| formula | space group | case | theory | remark | result | experiment |
|---|---|---|---|---|---|---|
| γ-InSe | R3m | uniaxially strained by +1% along [11-20] | PBE+D3 | - | energy relative to the unstrained cell 0.476 meV/atom; uniaxial stress, positive in tension 0.505 GPa | - |
| niggliite (PtSn) | - | uniaxially strained by -1% along [0001] | PBEsol | - | density of states within about 0.2 eV of the Fermi level 0.363 states/eV per atom; mean Fermi velocity 10.11 10⁵ m/s; energy relative to the unstrained cell 1.784 meV/atom; uniaxial stress, positive in tension -2.735 GPa | - |
| NbW2MoSe8 | Pmm2 | -1.5% (010) biaxial strain | r2SCAN+D3(BJ) | - | lattice constant a 3.291 Å; lattice constant b 13.00 Å; lattice constant c 5.701 Å; density 8.088 g/cm³; mean distance to the nearest neighbour 2.526 Å; shortest distance from W to its first shell of neighbours 2.515 Å | - |
| anatase-type ZrO2 | - | uniaxially strained by -2.25% along [001] | PBEsol | - | volume 14.1 Å³ per atom | unstrained ZrO2 (P21/c): volume = 11.88 Å³/atom (diffraction) |
| WZrS4 | P-3m1 | - | PBE+D3(BJ) | - | formation energy -1.13 eV per atom | - |
| Sr2TiVO6 | P4/mmm | +1.6% biaxial strain in the (100) plane | PBE | - | volume 12.2 Å³ per atom | - |
| Cs3BiSbBr9 | P3m1 | +2.25% shear deformation between [11-20] and [1-100] | PBEsol | - | electron effective mass 0.36 electron masses | - |
| CrMoN2 | P-3m1 | +1% (10-10) biaxial strain | TPSS | doubtful | density of states within about 0.2 eV of the Fermi level 0.686 states/eV per atom; mean Fermi velocity 4.342 10⁵ m/s | - |
| Al2GaP2As | P3m1 | - | LDA | - | electron effective mass 0.35 electron masses | - |
| BaTiSe3 | Amm2 | - | SevenNet-l3i5 (machine-learned potential) | - | shear modulus (Hill average) 14.71 GPa; Young's modulus (Hill average) 40.25 GPa | - |
| GeZnO2 | P4/nmm | - | rev-vdW-DF2 | - | density 4.705 g/cm³; mean distance to the nearest neighbour 2.063 Å; lattice constant a 3.843 Å; lattice constant c 8.124 Å; mean distance from the Ge site to its 4 nearest neighbours 2.132 Å | - |
| In2AlPAs2 | Imm2 | +4.5% shear deformation between [010] and [001] | PBEsol | - | hole mass (harmonic mean over directions) 0.114 m_e; energy relative to the unstrained cell 6.835 meV/atom; shear stress 1.928 GPa | - |
| Mo4SSe6Te | Pm | uniaxially strained by +4.5% along [010] | GLLB-SC | - | theoretical band gap 0.94 eV | - |
| InAl3Sb4 | Pmm2 | - | PBEsol | - | density 4.923 g/cm³; mean distance to the nearest neighbour 2.738 Å; lattice constant a 4.378 Å; lattice constant b 5.834 Å; lattice constant c 9.016 Å; mean distance from the In site to its 5 nearest neighbours 2.899 Å | - |
| Cd3BeSe3Te | P3m1 | - | PBEsol | - | density 5.531 g/cm³; mean distance to the nearest neighbour 2.507 Å; lattice constant a 4.202 Å; lattice constant c 13.95 Å; mean distance from the Be site to its 4 nearest neighbours 2.459 Å | - |
| TaC | P6_3mc | initial structure: P63mc, variant 2 | PET-OMAD-S (machine-learned potential) | - | energy relative to the P3m1 structure 0.61 meV/atom | - |
| NbSiO4 | P2 | - | MACE-MPA-0 (machine-learned potential) | - | volume 18.3 Å³ per atom | - |
| GeSSe | - | 2D form, isotropic in-plane strain of +3% | LDA | - | lowest optical phonon at the zone centre (negative if imaginary) 134.2 cm⁻¹ | - |
| Ti6AlSiC4 | P-6m2 | +1% (0001) biaxial strain | r2SCAN+D3(BJ)-ATM | - | energy relative to the unstrained cell 3.117 meV/atom; mean in-plane stress, positive in tension 4.141 GPa | - |
| rock salt ZnO | Fm-3m | -1% (110) biaxial strain | PBE | - | density 6.692 g/cm³; mean distance to the nearest neighbour 2.147 Å; shortest distance from Zn to its first shell of neighbours 2.147 Å; longest distance from Zn to its first shell of neighbours 2.169 Å; strain normal to the (110) plane 0.939 % | unstrained ZnO (rock salt, Fm-3m): density = 6.91 g/cm³ |
| Zn2NBr | Pnma | +1.2% biaxial strain in the (100) plane | PBE | - | energy relative to the unstrained cell 1.522 meV/atom; mean in-plane stress, positive in tension 1.099 GPa | - |
| GeSiO4 | Cmmm | under biaxial strain of +1% in the (100) plane, other dimensions fixed | PBE | - | energy relative to the unstrained cell 3.242 meV/atom; mean in-plane stress, positive in tension 6.322 GPa | - |
| zinc blende AlAs | F-43m | - | HSE06@PBE | - | theoretical band gap 2.09 eV | band gap = 2.16 eV |
| BaSrMnWO6 | F-43m | - | PBEsol+U | - | magnetic moment 0.50 μB per atom | - |